* Fe2Ru2V3, thin film exposing the (0001) face, around 12 Å in thickness, indices relative to the ordered structure's axes, outermost Fe exchanged for Ni: r²SCAN (remark: doubtful: the cells may be in different spin or electronic states, so their differences needn't come from the stated change) magnetic moment 0.52 μ_B/atom
* orthorhombic FeUSi [Pnma]: r²SCAN length of lattice vector a 7.259 angstrom, lattice parameter b 3.855 angstrom, c-axis lattice parameter 6.443 angstrom, ρ 11.86 g cm⁻³, mean distance to the closest neighbouring atom 2.456 angstrom, shortest interatomic distance 2.324 angstrom; vs experiment: a = 6.996, b = 4.06, c = 6.856 Å (diffraction, on the paper's own axes)
* monoclinic ZnCd2MgO4(010) surface [C2/m], 6.3 Å thin film: r²SCAN mean distance to the closest neighbouring atom 2.046 angstrom, height difference between the highest and lowest nuclei in the film 4.858 angstrom, shortest interatomic distance 1.968 angstrom
* orthorhombic TaKO3 [Cmmm], neutral O vacancy defect (Vac_{O}) (site 2 of 3), supercell of 40 atoms: r²SCAN (remark: doubtful: the moment doesn't fit the electron count, so bands are partly filled on this k-mesh) net μ_spin per cell 1.25 μ_B, maximum atom-resolved spin moment 0.079 μ_B
* tetragonal AuMoV2(101) surface [P4/nmm], 9.0 Å thin film: BEEF-vdW (remark: doubtful: it includes the strain energy of another functional's geometry) specific surface energy 2.32 J/m^2
* triclinic MnYGeO5 [P-1], In atom occupying a Ge lattice site (In_{Ge}), substituted fraction x = 1/4: HSE calculated maximum gap around the Fermi energy 2.551 eV, calculated HOMO-LUMO gap 2.551 eV, net μ_spin per cell 1 μ_B, maximum atom-resolved spin moment 3.447 μ_B
* trigonal Mn2TiO6 [P-31m]: LDA (remark: not the ground state) maximum atom-resolved spin moment 2.792 μ_B
* cubic Ga2Ti6C [Fm-3m]: r²SCAN density of electronic states g(E) within roughly 0.4 eV on either side of the Fermi level 0.898 states/eV per atom, degree of spin polarisation around EF -12.09 %, maximum atom-resolved spin moment 0.327 μ_B
* trigonal ZnCuO2 [P3m1], Bi atom occupying a Cu lattice site (Bi_{Cu}), 25% Bi-doped: MS2 density of electronic states g(E) within roughly 0.4 eV on either side of the Fermi level 0.467 states/eV per atom
* Ru3Pt2Ag [Cm]: PET-OMat-S (machine-learned potential) formation energy per atom 0.17 eV/atom
* tetragonal InZnPd2 [P4/mmm], Hg atom occupying an In lattice site (Hg_{In}), substituted fraction x = 1/8: MACE-MPA-0 (machine-learned potential) energy of substitution 0.58 eV
* rhombohedral ordered CdS0.5Te0.5(11-20) surface [R3m], 4.4 Å thin film: GGA-PBEsol specific surface energy 0.24 J/m^2
* orthorhombic MgCaSe2 [Amm2]: r²SCAN formation energy per atom -1.77 eV/atom
* wolframite-type NiMoO4 [P2/c], Mn substituting for Ni, 1 in 4: PBEsol+DMFT (remark: not the ground state) largest long-lived d-shell local moment in the paramagnetic state 4.704 μ_B, largest instantaneous d-shell moment m_inst 4.737 μ_B
* tetragonal TaAgO3(101) surface, 6.4 Å thin film: r²SCAN VBM depth below vacuum 6.38 eV
* orthorhombic RhHfSi [Pnma]: GGA-PBEsol formation energy per atom -1.12 eV/atom
* cubic BiPtHf6 [Pm-3]: HSE density of electronic states g(E) within roughly 0.4 eV on either side of the Fermi level 0.594 states/eV per atom
* MgSnSb2 [I-42d]: LDA (remark: doubtful: it includes the strain energy of another functional's geometry) formation energy per atom -0.10 eV/atom
* trigonal Pt4SSe5Te2 [P3m1], Cl atom occupying a Se lattice site (Cl_{Se}) (site 1 of 5), substituted fraction x = 1/15: rVV10 energy of substitution 0.04 eV
* cubic Cu4PdTa [F-43m], neutral Cu vacancy defect (Vac_{Cu}), 24-atom supercell, elemental reference states: GGA-PBEsol formation enthalpy 1.00 eV
* BaGa2O4 [P6322]: GGA-PBEsol formation energy per atom -2.25 eV/atom
* Ag8As [I4/mmm], Li substituting for Ag (next to 11 Ag and 1 As), 1 in 24: GGA-PBEsol energy of substitution -0.68 eV
* trigonal MoTaSi2C4 [P3m1], Sc atom occupying a Mo lattice site (Sc_{Mo}), substituted fraction x = 1/4: MACE-MPA-0 (machine-learned potential) energy of substitution -1.21 eV
* tetragonal InPtMg2Sr [I4mm]: GGA-PBEsol calculated energy band gap 0.00 eV
* cubic Pd13Te3 [Fd-3m], Cl atom occupying a Te lattice site (Cl_{Te}) (site 2 of 2), substituted fraction x = 1/6: r²SCAN density of electronic states g(E) within roughly 0.4 eV on either side of the Fermi level 0.592 states/eV per atom
* HNiOCl [P63mc], (11-20) surface, 5.0 Å film: r²SCAN+rVV10 electron affinity χ 5.08 eV
* GaAlP2 [P3m1], Pb substituting for Al (site 3 of 4), 1 in 16: r²SCAN+rVV10 energy of substitution 2.89 eV
* trigonal In2Ag3AuNi6 [P3m1], neutral Ag vacancy defect (Vac_{Ag}) (site 2 of 3), 36-atom supercell, elemental reference states: r²SCAN+SOC formation enthalpy 1.22 eV
* trigonal NiTi3Zr3Sb2 [P31m], neutral Sb antisite on the Ti site (Sb_{Ti}), supercell of 27 atoms: r²SCAN+rVV10 density of electronic states g(E) within roughly 0.4 eV on either side of the Fermi level 0.784 states/eV per atom
* Fe2PtNi [I-4m2], (100) surface, 3.7 Å film: GGA-PBEsol magnetic moment 1.81 μ_B/atom
* NbWSi3C5 [P3m1]: HSE density of electronic states g(E) within roughly 0.4 eV on either side of the Fermi level 0.224 states/eV per atom
* hexagonal BiCuBa [P-6m2]: GGA-PBEsol density of electronic states g(E) within roughly 0.2 eV on either side of the Fermi level 0.318 states/eV per atom, ⟨vF⟩ 2.120 10⁵ m/s, GH 25.99 GPa, E_VRH 65.20 GPa, C11 91.77 GPa, C12 38.57 GPa